Sn4GeS4Se6 (P3m1); r2SCAN+D3(BJ); computed band gap E_g: 0.31 eV
TaNbO (P4mm, #99); HSE06+D3(BJ); computed band gap E_g: 0.00 eV
Y6Ag4AlGa (C2/m, #12), biaxial ε_∥ = +2.4%, (010) plane; BEEF-vdW; computed band gap E_g: 0.00 eV
HfSn2S3Se3 (R3, #146); PBE0; computed band gap E_g: 1.83 eV
InSc2AlO5 (P3m1, #156); DFT-HSE06; computed band gap E_g: 0.00 eV
Ti2Co5NiAl4 (I4/mmm, #139), +1% [001] uniaxial strain; DFT-HSE06; computed band gap E_g: 0.00 eV
NbAg3 (P4/nmm); DFT-HSE06; computed band gap E_g: 0.00 eV
scheelite-type YVO4, biaxial ε_∥ = -2.4%, (100) plane; DFT-r2SCAN; computed band gap E_g: 3.03 eV; vs experiment: unstrained YVO4 (zircon, I41/amd): band gap 3.8 eV (single crystal, optical absorption and reflectance)
Zn2Ge3 (C2/m, #12), lattice fixed to that of Mg2Ge3; DFT-HSE06; computed band gap E_g: 0.00 eV
IrPdNi4Ge4Si2 (I4mm), +0.8% biaxial strain in the (100) plane; DFT-HSE06; computed band gap E_g: 0.00 eV
Co6SiSb (P4/mmm, #123), -2.25% [001] uniaxial strain, lateral dimensions fixed; DFT-r2SCAN; computed band gap E_g: 0.00 eV
Cd4SnSTe4 (R-3m, #166); r2SCAN-L; computed band gap E_g: 0.00 eV